| crystal | symmetry | system | method | result | expt. |
|---|---|---|---|---|---|
| hexagonal ordered W0.5Mo0.5SSe | P-6m2 | +1% biaxial strain in the (0001) plane, other dimensions held | PBE+D3(BJ) | lowest optical phonon frequency at Γ (imaginary shown as negative) 28.15 cm^-1 | - |
| fluorite CaF2 | - | - | GGA-PBEsol | lowest optical phonon frequency at Γ (imaginary shown as negative) 250.3 cm^-1; one-third of the trace of the high-frequency dielectric tensor 2.316; orientationally averaged refractive index in the long-wavelength limit 1.522; optical anisotropy Δn (ne − no) 0.000 | electronic permittivity 2.06, refractive index 1.434 (fluorite, visible light); CaF2 (Fm-3m): size of the birefringence 0.0025 (evaporated film, from columnar microstructure, optic axis normal to film) |
| alpha-Li2O | - | +1.2% biaxial strain in the (001) plane | GGA-PBEsol | lowest optical phonon frequency at Γ (imaginary shown as negative) 427.3 cm^-1; one-third of the trace of the high-frequency dielectric tensor 2.938; orientationally averaged refractive index in the long-wavelength limit 1.714; optical anisotropy Δn (ne − no) 0.000 | unstrained Li2O (Fm-3m): electronic permittivity 2.68 (infrared reflectivity), refractive index 1.644 (at 589.3 nm, 293 K) |
| trigonal PtIrAl | P3m1 | - | PET-OMat-S (machine-learned potential) | lowest optical phonon frequency at Γ (imaginary shown as negative) 65.21 cm^-1 | - |
| ZrSiO4 | F-43m | - | GGA-PBEsol | lowest optical phonon frequency at Γ (imaginary shown as negative) 49.30 cm^-1 | - |
| YScAlN3 | I4mm | - | SevenNet-0+D3(BJ) (machine-learned potential) | lowest optical phonon frequency at Γ (imaginary shown as negative) -225.3 cm^-1 | - |
| monoclinic PdAg3Au2Sn2 | Pm | - | PET-OMat-S (machine-learned potential) | lowest optical phonon frequency at Γ (imaginary shown as negative) 37.11 cm^-1 | - |
| rhombohedral Pb6SnS7 | R-3 | - | PET-OMAD-S (machine-learned potential) | lowest optical phonon frequency at Γ (imaginary shown as negative) 44.47 cm^-1 | - |
| hexagonal MgSe | P63mc | - | GGA-PBE | lowest optical phonon frequency at Γ (imaginary shown as negative) 31.03 cm^-1; one-third of the trace of the high-frequency dielectric tensor 4.644; orientationally averaged refractive index in the long-wavelength limit 2.155; optical anisotropy Δn (ne − no) 0.009 | MgSe (rock salt, Fm-3m): refractive index 2.44 (at 589 nm); MgSe (rock-salt, Fm-3m): electronic permittivity 5.95 |
| orthorhombic CoAg | Cmmm | - | EAM (force field) | lowest optical phonon frequency at Γ (imaginary shown as negative) 68.21 cm^-1 | - |
| cubic Sr2PdWO6 | Fm-3m | - | PET-OMat-S (machine-learned potential) | lowest optical phonon frequency at Γ (imaginary shown as negative) -182.8 cm^-1 | - |
| trigonal ordered Cd0.5Hg0.5S0.75Se0.25 | P3m1 | - | DFT-LDA | lowest optical phonon frequency at Γ (imaginary shown as negative) 16.73 cm^-1 | - |
| tetragonal perovskite KNbO3 | - | -2.25% uniaxial strain along [110], other dimensions held | r2SCAN meta-GGA | lowest optical phonon frequency at Γ (imaginary shown as negative) 48.82 cm^-1; one-third of the trace of the high-frequency dielectric tensor 5.029; orientationally averaged refractive index in the long-wavelength limit 2.243 | unstrained KNbO3 (Amm2): electronic permittivity 4.69, refractive index 2.2 (single crystal, at 633 nm) |
| trigonal ordered GaP0.5As0.5 | P3m1 | on the lattice of In2PAs | PET-OMAD-S+D3(BJ) (machine-learned potential) | lowest optical phonon frequency at Γ (imaginary shown as negative) 70.86 cm^-1 | - |
| monoclinic ordered Ge0.25Si0.75 | P2/m | +2.4% biaxial strain in the (001) plane | GFN1-xTB (tight binding) | lowest optical phonon frequency at Γ (imaginary shown as negative) 71.50 cm^-1 | - |
| orthorhombic ordered TiMoGe1.5Si2.5 | Amm2 | - | MACE-MPA-0 (machine-learned potential) | lowest optical phonon frequency at Γ (imaginary shown as negative) 95.41 cm^-1 | - |
| ZrSSe | - | sheet | DFT-LDA | lowest optical phonon frequency at Γ (imaginary shown as negative) 75.66 cm^-1 | - |
| TlAlO2 | Fd-3m | - | GGA-PBEsol | lowest optical phonon frequency at Γ (imaginary shown as negative) -181.7 cm^-1; one-third of the trace of the high-frequency dielectric tensor 5.415; orientationally averaged refractive index in the long-wavelength limit 2.327; optical anisotropy Δn (ne − no) 0.000 | - |
| Ti2MnFe | P4/mmm | +2.25% biaxial strain in the (001) plane, other dimensions held | CHGNet 0.3.0 (machine-learned potential) | lowest optical phonon frequency at Γ (imaginary shown as negative) 89.86 cm^-1 | - |
| orthorhombic Co2CTe | Pmn21 | - | PET-OMat-S (machine-learned potential) | lowest optical phonon frequency at Γ (imaginary shown as negative) 97.10 cm^-1 | - |
| rhombohedral Zn2HfGeO6 | R3 | - | GGA-PBE | lowest optical phonon frequency at Γ (imaginary shown as negative) 65.74 cm^-1 | - |
| rhombohedral TiSiC2 | R3m | +1.5% biaxial strain in the (0001) plane | PET-OMat-S+D3(BJ) (machine-learned potential) | lowest optical phonon frequency at Γ (imaginary shown as negative) 157.3 cm^-1 | - |
| hexagonal ordered Ta0.2Nb0.8N | P-6m2 | - | MACE-MPA-0 (machine-learned potential) | lowest optical phonon frequency at Γ (imaginary shown as negative) 82.15 cm^-1 | - |
| orthorhombic ordered AlP0.25As0.5Sb0.25 | Pmm2 | - | GGA-PBEsol | lowest optical phonon frequency at Γ (imaginary shown as negative) 62.08 cm^-1 | - |
| orthorhombic ordered In0.25Al0.75Sb | Amm2 | - | PET-MAD-S 1.6 (machine-learned potential) | lowest optical phonon frequency at Γ (imaginary shown as negative) 33.81 cm^-1 | - |
| beta-HfNI | - | - | MACE-MPA-0+D3(BJ) (machine-learned potential) | lowest optical phonon frequency at Γ (imaginary shown as negative) 58.68 cm^-1 | - |
| 3R-MoS2 | R3m | at 1 GPa | PET-OMat-S+D3(BJ) (machine-learned potential) | lowest optical phonon frequency at Γ (imaginary shown as negative) 286.1 cm^-1 | - |
| NbCo2Ru | P4/mmm | - | GGA-PBEsol | lowest optical phonon frequency at Γ (imaginary shown as negative) 162.5 cm^-1 | - |
| tetragonal Ba2La2MnO6 | I4/mmm | - | PET-OMat-S (machine-learned potential) | lowest optical phonon frequency at Γ (imaginary shown as negative) 56.50 cm^-1 | - |
| rutile NiF2 | P42/mnm | - | PBE+U | lowest optical phonon frequency at Γ (imaginary shown as negative) -61.67 cm^-1 | - |
| trigonal Al5GaP6 | P31m | +0.8% biaxial strain in the (0001) plane | GFN1-xTB (tight binding) | lowest optical phonon frequency at Γ (imaginary shown as negative) 88.34 cm^-1 | - |
| marcasite FeS2 | Pnnm | +1% biaxial strain in the (001) plane | r2SCAN meta-GGA | lowest optical phonon frequency at Γ (imaginary shown as negative) 208.8 cm^-1 | - |